First-principles data

Q: What does GGA-PBEsol give for hexagonal PdLaSi (P-6m2, No. 187) (ε_[1-100] = +1.2%, uniaxial)?
A: The cell volume per atom is 21.8 Å³ per atom.

Q: What does GGA-PBEsol give for L10 MnIr (P4/mmm, No. 123) (ε_[001] = +1.5%, uniaxial)?
A: The cell volume per atom is 12.7 Å³ per atom.
Experimentally, unstrained MnIr (P4/mmm) has a volume of 13.53 Å³/atom (diffraction).